α-MoB2 (P6/mmm): calculated and measured properties

Formation energy: expt.: -96.2 kJ/mol, or -0.332 eV/atom (formation enthalpy, hexagonal, 298 K); -96.3 kJ/mol, or -0.333 eV/atom (formation enthalpy, hexagonal, 298 K) | calculated: PET-OMat-S (machine-learned potential) -0.297 eV/atom; r²SCAN+SOC -0.271 eV/atom; r2SCAN meta-GGA -0.272 eV/atom; PET-MAD-S 1.6 (machine-learned potential) -0.283 eV/atom; DFT (PBEsol) -0.343 eV/atom; SevenNet-0 (machine-learned potential) -0.368 eV/atom; PET-OMAD-S (machine-learned potential) -0.336 eV/atom; RPA@r²SCAN -0.271 eV/atom; SCAN -0.23 eV/atom; MACE-MPA-0 (machine-learned potential) -0.292 eV/atom; DFT (PBE) -0.292 eV/atom; DFT-LDA -0.347 eV/atom; vdW-DF-cx -0.324 eV/atom; BLYP -0.159 eV/atom
Band gap: expt.: 0 eV (hexagonal, metallic, no gap) | calculated: rVV10 0.00 eV; DFT-LDA 0.00 eV; AM05 0.00 eV; LAK 0.00 eV; DFT (PBE) 0.00 eV; mTASK 0.00 eV; r²SCAN+D3(BJ) 0.00 eV; HSE06 hybrid DFT 0.00 eV; rev-vdW-DF2 0.00 eV; DFT (PBEsol) 0.00 eV; MS-PBEl 0.00 eV; vdW-DF-cx 0.00 eV; r2SCAN meta-GGA 0.00 eV; optB86b-vdW 0.00 eV
Cohesive energy: expt.: 6.55 eV per atom (hexagonal, atomization energy from thermochemical data at 298 K) | calculated: DFT (PBE) 6.56 eV/atom; r2SCAN meta-GGA 6.28 eV/atom
Volume: expt.: 8.14 Å³/atom (diffraction) | calculated: PET-MAD-S 1.6 (machine-learned potential) 8.757 Å³/atom; DFT (PBE) 8.802 Å³/atom; DFT-LDA 8.464 Å³/atom; optB86b-vdW 8.773 Å³/atom; DFT (PBEsol) 8.624 Å³/atom; AM05 8.587 Å³/atom; r²SCAN+SOC 8.732 Å³/atom; r²SCAN+D3(BJ) 8.629 Å³/atom; WC 8.662 Å³/atom; MACE-MPA-0 (machine-learned potential) 8.787 Å³/atom; optB88-vdW 8.927 Å³/atom; revTPSS 8.684 Å³/atom; r2SCAN meta-GGA 8.74 Å³/atom; HSE06 hybrid DFT 8.605 Å³/atom
Lattice constant a: expt.: 3.05 Å (AlB2 (C32) type, boron-deficient, near 70 at.% B, X-ray diffraction); 3.06 Å (C32); 3.04 Å (C32); 3 Å (hexagonal) | calculated: r2SCAN meta-GGA 3.019 Å; DFT (PBEsol) 3.018 Å; DFT (PBE) 3.025 Å
Lattice constant c: expt.: 3.06 Å (C32, 68 at% B); 3.11 Å (C32) | calculated: DFT (PBEsol) 3.281 Å; DFT (PBE) 3.328 Å; r2SCAN meta-GGA 3.325 Å